Computed values

MACE-MPA-0 (machine-learned potential) predicts that orthorhombic ScNbSiGe (space group Pmc2$_1$) has an atomic volume of 17 Å³ per atom.
PET-OMat-S (machine-learned potential) predicts that tetragonal WReO$_6$ (space group P4/mmm) has an atomic volume of 14 Å³ per atom.
Measurements on Ag (P63/mmc) find a volume of 17.81 Å³/atom (diffraction). DFT-PBE gives hcp Ag (space group P63/mmc) an atomic volume of 18 Å³ per atom.
PET-MAD-S 1.6 (machine-learned potential) gives tetragonal TaVRu$_2$ (space group P4/mmm) an atomic volume of 15 Å³ per atom.
DFT-PBEsol predicts that cubic YTaMo$_4$ (space group F$\bar{4}$3m) has an atomic volume of 18 Å³ per atom.
SevenNet-l3i5 (machine-learned potential) gives rhombohedral Ga$_4$Al$_3$InSb$_8$ (space group R3m) an atomic volume of 31 Å³ per atom.
EAM (force field) gives monoclinic CoPdNi$_2$ (space group C2/m) an atomic volume of 12 Å³ per atom.
DFT-r2SCAN predicts that PdNiSi2 (space group Pmn21) has an atomic volume of 13 Å³ per atom.
As measured, SnO (P4/nmm) has a volume of 17.46 Å³/atom (diffraction). PBE+D3(BJ) predicts that orthorhombic SnO (space group Pmn2$_1$) has an atomic volume of 19 Å³ per atom.
DFT-PBE predicts that hexagonal TaCrC$_2$ (space group P$\bar{6}$m2) has an atomic volume of 12 Å³ per atom.
DFT-PBE predicts that zinc-blende SiGe has an atomic volume of 22 Å³ per atom.
In experiments on FeB (Pnma), the volume is 8.23 Å³/atom (300 K, diffraction). DFT-PBE gives beta-FeB (space group Pnma) an atomic volume of 8 Å³ per atom.
Experiment gives CdTe (F-43m) a volume of 34.01 Å³/atom (diffraction). DFT-PBE gives CdTe an atomic volume of 36 Å³ per atom.
DFT (LDA) gives monoclinic BaSr$_2$Co$_3$O$_6$ (space group C2) an atomic volume of 14 Å³ per atom.
Stillinger-Weber (force field) gives Zn4Te3S (space group P-43m) an atomic volume of 26 Å³ per atom.
In the lab, Si (Fd-3m) shows a volume of 20.02 Å³/atom (300 K, diffraction). DFT-r2SCAN predicts that Si has an atomic volume of 20 Å³ per atom.